DFT results

HSE06 run on Ba2ThAg2Se5 in C2/m finished: volume = 29.3 Å³ per atom
PBEsol run on Na₄Zn₂TiSnS₂Se₆ in Cm finished: volume = 24.3 Å³ per atom
MACE-MPA-0 (machine-learned potential) run on CaCu2O2 in I41/amd finished: volume = 13.6 Å³ per atom
PET-OMat-S+D3(BJ) (machine-learned potential) run on Cs₂HfBr₅I in I4mm finished: volume = 37.3 Å³ per atom
PBEsol run on Rh2Ga5 in C2/c finished: volume = 15.6 Å³ per atom
r2SCAN run on FeCo2Ni4 in Cm finished: volume = 10.7 Å³ per atom
PET-OMAD-S (machine-learned potential) run on Pt₃Ge₂Si₂ in C2/m finished: volume = 16.4 Å³ per atom
PBEsol run on Fe3CoPt4Ni6 in Pm finished: volume = 12.3 Å³ per atom
r2SCAN run on La2Zn3Ag5 in C2 finished: volume = 21.4 Å³ per atom
PBEsol run on Sc₄Mo₄B₅C in P1 finished: volume = 13.6 Å³ per atom
PET-MAD-S 1.6 (machine-learned potential) run on Ga₄NAs₂Sb in Fmm2 finished: volume = 20.5 Å³ per atom
r2SCAN run on Zr₂PtPdGa₂ in Amm2 finished: volume = 17.1 Å³ per atom
HSE06 run on Nb₃V₃C₄ in Amm2 finished: volume = 10.6 Å³ per atom
r2SCAN run on zinc-blende InSb in F-43m finished: volume = 35.3 Å³ per atom; vs measured: volume 33.85 Å³/atom (diffraction)
PBEsol run on Co₂PdNi in P6̄m2 finished: volume = 11.6 Å³ per atom
r2SCAN run on BaSrAg₂Au₂Sn₂Se₈ in P2 finished: volume = 28.6 Å³ per atom
MACE-MPA-0 (machine-learned potential) run on SmPtSi in I41md finished: volume = 21.2 Å³ per atom
PET-MAD-S 1.6 (machine-learned potential) run on V2ZnN in P63/mmc finished: volume = 11.5 Å³ per atom
rVV10 run on ZrVSe4 in P2/m finished: volume = 23.3 Å³ per atom
r2SCAN+D3(BJ) run on InGa₂Se₃ in C2/m finished: volume = 26.3 Å³ per atom
r2SCAN run on Hf₂Pd₃In in P3̄m1 finished: volume = 17.9 Å³ per atom
MEAM (force field) run on Mn₂CoNi₁₂ in C2/m finished: volume = 11.1 Å³ per atom
PET-OMat-S+D3(BJ) (machine-learned potential) run on cubic perovskite RbMnF₃ (remark: not the ground state) finished: volume = 15.7 Å³ per atom
PET-MAD-S 1.6 (machine-learned potential) run on ScGaAl8N10 in Cm finished: volume = 10.9 Å³ per atom